{"compound": "MoWTe4", "system": "ultrathin sheet, biaxially strained in plane by +2%", "method": "HSE06@PBE", "VBM depth below vacuum [eV]": 4.93}
{"compound": "AlInPSb", "space_group": "Pmm2", "method": "PET-OMat-S (machine-learned potential)", "shear modulus (VRH average) [GPa]": 27.36, "polycrystalline Young's modulus (Hill) [GPa]": 69.97}
{"compound": "rocksalt InSb", "space_group": "Fm-3m", "system": "-1% [111] uniaxial strain", "method": "DFT-PBEsol", "lowest optical phonon frequency at Γ (imaginary shown as negative) [cm⁻¹]": 108.2}
{"compound": "Y2Sc3N5", "space_group": "C2/m", "system": "same cell size and shape as Sc3In2N5", "method": "DFT-PBEsol", "density of states N(E) averaged over approximately EF ± 0.2 eV [states/eV per atom]": 0.033}
{"compound": "MoCrTa2P4", "space_group": "P3m1", "method": "DFT-PBEsol", "remark": "doubtful: it includes the strain energy of another functional's geometry", "enthalpy of formation [eV atom⁻¹]": -0.82}
{"compound": "HgCuCl4", "space_group": "P-4m2", "method": "PBE+D3(BJ)", "enthalpy of formation [eV atom⁻¹]": -0.58}
{"compound": "ScLaSi2O7", "space_group": "C2", "method": "DFT-r2SCAN", "a-axis lattice constant [Å]": 6.941, "cell length b [Å]": 8.808, "length of lattice vector c [Å]": 4.675, "D_calc [g cm⁻³]": 4.156, "mean nearest-neighbour (NN) spacing [Å]": 1.734, "conventional-cell β [degrees]": 100.3}
{"compound": "monoclinic InSe", "space_group": "C2/m", "system": "+3.6% biaxial strain in the (001) plane, other dimensions held", "method": "PBE+D3(BJ)", "remark": "without LO-TO splitting", "top zone-centre optical mode [cm⁻¹]": 188, "experimental value": "unstrained InSe (gamma (layered), R3m): highest zone-centre phonon 227 cm⁻¹ (Raman)"}
{"compound": "Al2PAs", "space_group": "P-4m2", "method": "PBE0@PBE", "calculated direct band gap [eV]": 2.769}
{"compound": "Cd2Ca", "space_group": "P6_3/mmc", "method": "DFT-r2SCAN", "density of states N(E) averaged over approximately EF ± 0.4 eV [states/eV per atom]": 0.456}
{"compound": "CdAu2Pt2Ge", "space_group": "P-6m2", "system": "P = 3 GPa", "method": "DFT-PBE", "volumetric change [%]": -2.031}
{"compound": "PtCuSb", "space_group": "F-43m", "method": "DFT-r2SCAN", "B0 [GPa]": 134}